Computed values

With DFT-PBEsol, we obtain for tetragonal PtRh (P4/mmm) an average DOS within approximately ±0.2 eV of the Fermi level of 1.732 states/eV per atom and a mean Fermi velocity ⟨v_F⟩ of 3.973 10⁵ m/s.
With DFT-HSE06, we obtain for HfTiPd2W2 (Imm2) (+2.25% uniaxial strain along [010]) (remark: without LO-TO splitting) an ω_max(Γ) of 280 1/cm.
With MACE-MPA-0 (machine-learned potential), we obtain for orthorhombic Ni4Si4TiZr (Cmmm) a V/N of 13 Å3/atom.
With DFT-PBEsol, we obtain for rocksalt sodium bromide a formation energy of -1.7 eV per atom. When it is measured, the formation enthalpy is -361.4 kJ/mol (B1, 298 K).
With r2SCAN+rVV10, we obtain for orthorhombic NiOZr3 (Cmcm) (under biaxial strain of +0.75% in the (010) plane) a calculated energy band gap of 0.0 eV.
With DFT-HSE06, we obtain for orthorhombic AuCsHgTe2 (Cmme) a calculated energy band gap of 1.5 eV.
With DFT-HSE06, we obtain for tetragonal Ru3W (P4/mmm) (remark: doubtful) a mean Fermi velocity ⟨v_F⟩ of 6.115 10⁵ m/s.
With DFT-r2SCAN, we obtain for tetragonal Al2NiPt (P4/mmm) (under uniaxial strain of -0.8% in the [001] direction) a calculated energy band gap of 0.0 eV.
Calculations on trigonal H2SSr2 (P-3m1) with RPA@r2SCAN yield a formation energy of -1.4 eV per atom.
Calculations on Y3Ir2Zn (P4/mmm) with WC (remark: doubtful) yield an average DOS within approximately ±0.2 eV of the Fermi level of 0.562 states/eV per atom.
Calculations on monoclinic InLi2O4Rh (P2/m) with DFT-PBEsol yield a m_e* of 0.94 m_e.
Calculations on tetragonal CaGe3Ir (I4mm) with DFT-PBEsol yield a V/N of 19 Å3/atom.
Calculations on hexagonal MgRh5 (P-62m) (under biaxial strain of +2% in the (0001) plane) with N12 yield a calculated energy band gap of 0.0 eV.
With DFT-PBEsol, we obtain for hexagonal PtRuTi (P63/mmc) an average DOS within approximately ±0.2 eV of the Fermi level of 0.615 states/eV per atom, a G_VRH of 71.93 GPa, a Hill-averaged Young's modulus of 196.8 GPa, a second-order elastic constant C11 of 372.0 GPa, a second-order elastic constant C12 of 249.1 GPa and a second-order elastic constant C13 of 135.7 GPa.
Calculations on orthorhombic F3Li2Na (Immm) with AFQMC yield a cohesive energy of 4.280 eV per atom.
With DFT-r2SCAN, we obtain for orthorhombic AuMnPtRh (Pmmm) a total magnetic moment per atom of 0.0 μB per atom.
Calculations on rhombohedral GePt2SiTi2 (R3m) (under uniaxial strain of -1.5% in the [0001] direction) with DFT-PBEsol yield a calculated energy band gap of 0.8 eV.
With DD-r2SCANH, we obtain for tetragonal BiCdIO2 (I4mm) a calculated smallest direct gap of 3.241 eV. As measured, BiCdIO2 (alloy, I4/mmm) has a band gap of 2.52 eV (nanostructure, optical absorption edge).
Calculations on tetragonal BaBiLi2P (I4mm) with PET-OMat-S (machine-learned potential) yield a K_0 of 36 GPa.
Calculations on Ruddlesden-Popper dibarium stannate with DFT (LDA) yield a calculated energy band gap of 2.7 eV.
With DFT-r2SCAN, we obtain for Pd3Ga2 (I4/mmm) (remark: without LO-TO splitting) an ω_max(Γ) of 202 1/cm.
Calculations on tetragonal Al2PtV (P4/mmm) with vdW-DF2 (remark: without LO-TO splitting) yield an ω_max(Γ) of 327 1/cm.
Calculations on KYSeS (C2/m) with DFT (LDA) yield a V/N of 26 Å3/atom.
Calculations on GaAl5P5As (Cm) (+2% biaxial strain in the (001) plane) with SCAN+rVV10 yield an energy relative to the unstrained structure of 9.817 meV per atom and a mean in-plane stress σ_∥ (positive = tensile) of 3.649 GPa.
With DFT-HSE06, we obtain for FePd2Cu (P4/mmm) (+0.75% uniaxial strain along [001]) (remark: doubtful: the cells may be in different spin or electronic states, so their differences needn't come from the stated change) a total magnetic moment per atom of 1.0 μB per atom.
Calculations on tetragonal magnesium germanium nitride (I-42d) with HSE06+BSE yield an index of refraction n at a wavelength of 589 nm accounting for electron-hole attraction of 2.333.
With MACE-MPA-0 (machine-learned potential), we obtain for tetragonal GaPd6Y (P4/mmm) a formation energy of -0.7 eV per atom.
With DFT-PBEsol, we obtain for rhombohedral KO2Sc (R3m) a formation energy of -2.8 eV per atom.
Calculations on monoclinic Al2GaN4Sc (Cm) (under uniaxial strain of -1% in the [001] direction) with DD-RSH-CAM yield a calculated smallest direct gap of 5.074 eV.
With HISS, we obtain for orthorhombic GeSi7Ta4 (Pmm2) (constrained to the W4GeSi7 lattice) an average DOS within approximately ±0.4 eV of the Fermi level of 0.205 states/eV per atom.
With LAK, we obtain for La3CoAl3Si2 (P-62m) a formation energy of -0.5 eV per atom.
With DFT-HSE06, we obtain for hexagonal As2BaTi (P63/mmc) (remark: without LO-TO splitting) an ω_max(Γ) of 271 1/cm.